Simulation summary

At the r2SCAN level, monoclinic TaNb2C3 (131) (space group #12) shows a vacuum work function of 3.61 eV.
At the r2SCAN level, zinc-blende AlAs shows a mean atomic volume of 22.9 A^3/atom. Experiment gives it a volume of 22.67 Å³/atom (diffraction).
According to r2SCAN, orthorhombic ScHfGaGe3 (space group #38) has a modulus of elasticity in shear of 71 GPa and a Young's modulus (Y) of 173 GPa.
At the Boltzmann equation in r2SCAN, with S's mass set to 2 level, hexagonal CdS (temperature: 300, mass of: S, mass: 2.0) shows a relative coherence contribution to the lattice thermal conductivity at 300 K (BTE, r2SCAN, one element's mass changed) of 0.51 %, a r2SCAN BTE 4ph share of heat-carrying phonon scattering at T = 300 K with mass substitution on one element of 26.1 %, a mean free path Λ_50 at which the normalized cumulative κ_lat reaches 0.5 (r²SCAN BTE, one element's mass modified, T = 300 K) of 301.5 nm, an a-axis lattice thermal conductivity κ_lat at 300 K with mass substitution on one element (r2SCAN, phonon BTE) of 14.66 W/m-K, a b-axis lattice thermal conductivity at 300 K (BTE, r2SCAN) with the atomic mass of one element changed of 14.66 W/m-K and a c-axis lattice thermal conductivity at 300 K from the Boltzmann transport equation in r2SCAN with the atomic mass of one element altered of 18.28 W/m-K.
At the r2SCAN level, olivine-type Mg2SnSe4 shows a ΔE_f of -1.02 eV atom⁻¹.
According to r2SCAN, YPd3S4 (space group Pm-3n) has a mean atomic volume of 18.6 A^3/atom.
According to anisotropic Eliashberg theory in r2SCAN, orthorhombic Y2NiIn2Sn4 (space group #65) has an anisotropic Eliashberg T_c (r2SCAN) of 0.3 K.
According to r2SCAN+rVV10, tetragonal MgHg4Se5 (space group #82) has a bulk modulus B_0 of 52 GPa.
According to r2SCAN, rhombohedral Co4GaGe3 (21-31) (space group #146) has a surface energy per unit area of 1.50 J/m2.
At the r2SCAN level, Nd2C2S (space group C2/c) (remark: without scattering by electrons; metallic, and in good metals electrons carry most of the heat; the lattice part leaves out scattering by electrons, so may be too high) shows a κ_lat along the a axis at 300 K from the phonon Boltzmann equation in r2SCAN of 4.18 W/m-K, a b-axis lattice thermal conductivity at 300 K from the Boltzmann transport equation with r2SCAN of 5.53 W/m-K, a r2SCAN BTE lattice thermal conductivity along c at 300 K of 4.66 W/m-K, an isotropic average of the lattice thermal conductivity tensor at 300 K without isotopic disorder (phonon Boltzmann equation, r2SCAN meta-GGA) of 5.05 W/m-K and a lattice thermal conductivity along the most conductive direction at 300 K (BTE, r2SCAN) of 5.53 W/m-K.
According to r2SCAN, vysotskite (PdS) has a crystal density of 6.61 g/cc, an energy relative to competing phases of -128 meV per atom and a cohesive energy per atom of 3.99 eV atom⁻¹. In the lab, it shows a density of 6.7 g/cm³ (tetragonal, 298 K) and a cohesive energy of 724 kJ/mol, or 3.75 eV per atom (heats of formation).
At the r2SCAN level, trigonal LiMgAlH6 (space group #150) shows a crystal density of 1.35 g/cc, an energy relative to competing phases of -12 meV per atom and a cohesive energy per atom of 2.57 eV atom⁻¹.
At the a calculation of effective masses (r2SCAN on HSE06's structure, without spin-orbit coupling) level, trigonal BaLa4Ti4O15 (space group #158) shows a m*_e along the lightest axis of 2.46 mₑ, an electron density-of-states effective mass of 10.33 mₑ, a CB to CB+1 separation ΔE at the CBM k-point of 0.00 eV, a smallest splitting between the lowest and next conduction bands near the conduction band minimum of 0.00 eV, an abs(E_c↑ − E_c↓) of 0.00 eV and an average effective mass of holes of 5.88 mₑ.
At the r2SCAN+U level, NiHfBr6 (space group R3) shows a calculated min. direct gap of 2.99 eV.
According to r2SCAN+U, Ni7O8 (space group Fm-3m) has a ΔE_f of -1.17 eV atom⁻¹.
At the r2SCAN level, monoclinic Ti3O(PO4)3 (space group #11) shows a largest local moment of 0.63 μB, a net magnetization of 0.00 T and an energy gain of the FM state over the most stable alternative spin configuration of -35 meV per magnetic atom.
According to r2SCAN+U, monoclinic Bi2ZnFe2O8(OH)2 (space group #14) has a largest local moment of 3.96 μB, a net magnetization of 0.00 T and an energy gain of the FM state over the most stable alternative spin configuration of -57 meV per magnetic atom.
According to r2SCAN+U, monoclinic Na2CuGaO4 (space group #10) has a crystal density of 4.73 g/cc and an energy relative to competing phases of 72 meV per atom.
According to linear response in r2SCAN, orthorhombic HfZrO (space group #31) has a dimensionless e-ph coupling constant of 0.26.
At the r2SCAN+DMFT at 600 K with a fixed double counting level, tetragonal Mn2Fe5Al (space group #123) (double counting: fixed, bands: r2scan, kelvin: 600, wavelength: 5000) shows a paramagnetic gap from the DMFT optics calculation of 0.0 eV, a DMFT-calculated reflectivity R at λ = 5000 nm of 87 %, an absorption coefficient at a wavelength of 5000 nm from dynamical mean-field theory of 34.2 per μm, a conductivity spectral weight from 0 to 0.5 eV in DMFT, normalised to its band-theory value of 67 %, a solar absorptance α_s of a planar surface (DMFT) of 30 % and a visible light transmittance of a 10 nm metal film (DMFT) of 18 %.
At the r2SCAN level, Hf2V2C3 (space group C2/m) shows a total magnetic moment per atom of 0.00 μ_B/atom.
According to Eliashberg theory (on r2SCAN's linear response, with PBEsol's spin-orbit correction), rhombohedral MgHf3N4 (space group #166) (spin-orbit: if heavy) has an intrinsic coherence length ξ_0 (r²SCAN, SOC-corrected where applicable) of 47 nm, a superconducting gap variation across the Fermi surface (r2SCAN, SOC-corrected where applicable) of 51 % and a λ⟨ω²⟩ (r2SCAN, with any SOC correction) of 1090 meV².
According to r2SCAN, Li4Sr2MgSi2N6 (space group C2/m) has a κ_lat along the a axis at 300 K from the phonon Boltzmann equation in r2SCAN of 2.89 W/m-K, a b-axis lattice thermal conductivity at 300 K from the Boltzmann transport equation with r2SCAN of 2.28 W/m-K, a r2SCAN BTE lattice thermal conductivity along c at 300 K of 2.91 W/m-K, a r2SCAN BTE mean free path Λ_50 at 50% thermal conductivity accumulation at 300 K of 11.7 nm, an isotropic average of the lattice thermal conductivity tensor at 300 K without isotopic disorder (phonon Boltzmann equation, r2SCAN meta-GGA) of 2.77 W/m-K and a Γ_4ph/Γ_total of heat-carrying phonons at 300 K (r2SCAN, BTE) of 13.0 %.
According to r2SCAN, orthorhombic BaPdBi (space group #62) has a mean atomic volume of 28.9 A^3/atom.
According to r2SCAN, antiperovskite Ti3InC (space group #221) has a ΔE_f of -0.65 eV atom⁻¹.
At the r2SCAN level, α-Sr2V2O7 shows a static k value of 10.5.
According to evGW0, trigonal GaSiO3 (space group #162) has a calculated electronic band gap of 6.71 eV.
According to HSE06, monoclinic AgFeCl5 (space group #15) has a calculated electronic band gap of 1.02 eV.
At the Boltzmann equation in PET-MAD, on a structure that the potential relaxed and DFT didn't level, tetragonal AgGaS2 (space group #122) (temperature: 300, grain: 20) shows a ratio of coherences' conductivity κ_C to total lattice thermal conductivity at 300 K (Boltzmann equation, machine-learned force field) of 12.75 %, a 4ph share of the total scattering rate of heat-carrying phonons at 300 K (phonon BTE with an ML potential) of 27.6 %, a mean free path above which phonons carry half of the heat at 300 K (Boltzmann transport, machine-learned potential) of 10.9 nm, a lattice contribution to the a-axis thermal conductivity at 300 K (MLFF + BTE) of 1.02 W/m-K, a phononic thermal conductivity κ_ph parallel to the crystallographic b axis at 300 K from the BTE with a machine learning potential (MLP) of 1.02 W/m-K and a κ_L along c at 300 K (MLIP-BTE) of 0.88 W/m-K. Measurements on it find a thermal conductivity of 1.5 W/(m K) (in the basal plane, 293 K) and a thermal conductivity of 1.4 W/(m K) (along c, 293 K).
According to r2SCAN, orthorhombic ErWC2 (102) (space group #62) has a surface energy per unit area of 2.01 J/m2.
According to r2SCAN, the (001) surface of Ta2Nb3Mo2 (space group I4mm) has a surface energy per unit area of 2.59 J/m2.
At the r2SCAN level, monoclinic Ga2Ge2O7 (space group #15) shows a calculated electronic band gap of 3.56 eV.